Computed values

1. NO7Sc8 in Pmmm, orthorhombic: r²SCAN bulk modulus 194 GPa
2. Al2SiAs2Se2 in P-42m: r2SCAN+rVV10 bulk modulus 59 GPa
3. AgCd2InS4 in I-4, tetragonal: r2SCAN+rVV10 bulk modulus 63 GPa
4. Pt13As2S24 in C2/m: r²SCAN bulk modulus 49 GPa
5. MgZn4S5 in I-4: r2SCAN+rVV10 bulk modulus 77 GPa
6. In3O6Sn in R-3, rhombohedral: r²SCAN bulk modulus 53 GPa
7. carborundum in P-3m1, trigonal: r²SCAN bulk modulus 215 GPa [expt.: SiC (phase not stated): bulk modulus 220 GPa (approximate)]
8. magnesium molybdate in I4132, cubic: r2SCAN+U bulk modulus 60 GPa
9. aluminium nitride in R-3c, rhombohedral: r²SCAN bulk modulus 93 GPa [expt.: AlN (wurtzite, P63mc): bulk modulus 210 GPa (300 K)]
10. Ca2Sb in I4/mmm: r²SCAN bulk modulus 38 GPa
11. Mo3Re2Si3 in I4/m, tetragonal: r²SCAN bulk modulus 280 GPa
12. GaGeAs in Pmn21: r2SCAN+rVV10 bulk modulus 73 GPa
13. Li3AgIn4Se4S4 in R3m: r2SCAN+rVV10 bulk modulus 60 GPa
14. InAl3As4 in P-43m: r²SCAN bulk modulus 71 GPa
15. Ga2N4SrZn2 in P4/m, tetragonal: r²SCAN bulk modulus 141 GPa
16. N4O2Zr9 in P-3c1, trigonal: r²SCAN bulk modulus 199 GPa
17. O6SeTi2Tl6 in C2/m, monoclinic: r2SCAN+rVV10 bulk modulus 19 GPa
18. phosphoryl nitride in R32, rhombohedral: r²SCAN bulk modulus 100 GPa [expt.: PON (alloy, I-42d): bulk modulus 71 GPa (X-ray diffraction in a diamond anvil cell to 48 GPa)]
19. LiCuO2 in P21/c: r2SCAN+U+rVV10 bulk modulus 97 GPa
20. divanadium pentoxide in C2/m, monoclinic: r2SCAN+rVV10 bulk modulus 59 GPa [expt.: V2O5 (Pmmn): bulk modulus 50 GPa]
21. Li2WSiN4 in I-4: r²SCAN bulk modulus 95 GPa
22. hexagonal Li2O2 in P63/mmc: r2SCAN+rVV10 bulk modulus 84 GPa [expt.: bulk modulus 94.77 GPa (powder, synchrotron XRD in a diamond anvil cell to 57 GPa)]
23. NaO2Ti in P63/mmc, hexagonal: r²SCAN bulk modulus 132 GPa
24. Ca2FGa2N2Na in I4/mmm, tetragonal: r²SCAN bulk modulus 76 GPa